First-principles data

Ba2ZnBi2 (No. 72) (biaxial ε∥ = -3%, (010) plane) was studied in MACE-MPA-0 (machine-learned potential), where its V/N equals 36.9 Å³ per atom. As measured, unstrained Ba2ZnBi2 (Ibam) has a volume of 36.96 Å³/atom (200 K, diffraction). Within DFT (r2SCAN), SnSi3C2Ge2 (No. 25) (+2.4% (001) biaxial strain, out-of-plane dimension fixed) is found to have a mean density of states in a window of roughly ±0.2 eV centred on EF of 0.253 states/eV per atom and an average in-plane normal stress (+ tensile, − compressive) of 4.900 GPa.